Calculated properties

| Crystal | Space group | System | Method | Remark | Result | measured |
|---|---|---|---|---|---|---|
| In2GaP2As | I-4m2 | Sn substituting for Ga, 1 in 5 | r²SCAN+D3(BJ)-ATM | - | calculated maximum gap around the Fermi energy 0.671 eV; calculated HOMO-LUMO energy gap ΔEHL 0.000 eV | - |
| tetragonal Ag4Sn (110) | #87 | slab thickness = 13.8 Å | HISS | doubtful: it includes the strain energy of another functional's geometry | specific surface energy 0.9 J m-2 | - |
| orthorhombic AgTe3I | #53 | Se-on-Te substitution (3-fold site), 1/24 substitution | mBEEF | doubtful: it includes the strain energy of another functional's geometry | substitutional energy 0.1 eV | - |
| trigonal Ta2VO6 | #162 | - | DFT-PBEsol | - | V/N 11 Å³ per atom | Ta2VO6 (P42/mnm): volume 11.05 Å³/atom (diffraction) |
| orthorhombic WO3 | #57 | - | PBE0 | - | calculated maximum gap around the Fermi energy 3.415 eV; calculated HOMO-LUMO energy gap ΔEHL 3.415 eV | WO3 (P21/c): band gap 2.7 eV |
| rhombohedral HfV3C4 (11-20) | #166 | slab thickness = 6.0 Å | DFT (r2SCAN) | - | work function φ 3.9 eV | - |
| Rh2In5 | C2/m | - | DFT (r2SCAN) | - | calculated band gap 0.0 eV | - |
| tetragonal La4PdNi (101) | #124 | slab thickness = 7.1 Å | WC | - | work function φ 2.2 eV | - |
| LiNb3O8 | P1 | neutral Nb vacancy (site 3 of 3), 36-atom cell | DFT (r2SCAN) | - | mean radial displacement of the defect's first coordination shell (positive outward) 0.299 angstrom; max. displacement of host atoms 2.226 angstrom | - |
| NbMoSiGe3 | Amm2 | - | DFT (LDA) | - | V/N 15 Å³ per atom | - |
| corundum-type In2S3 | - | Ni-on-In substitution, 1/12 substitution | DFT (r2SCAN) | - | substitutional energy 2.0 eV | - |
| rhombohedral Pd8AuSn6 | #148 | neutral vacancy on the Pd sublattice (8-fold site), supercell size: 30 atoms, reference: pure elements | hybrid DFT (HSE06) | doubtful: it includes the strain energy of another functional's geometry | E_f 1.3 eV | - |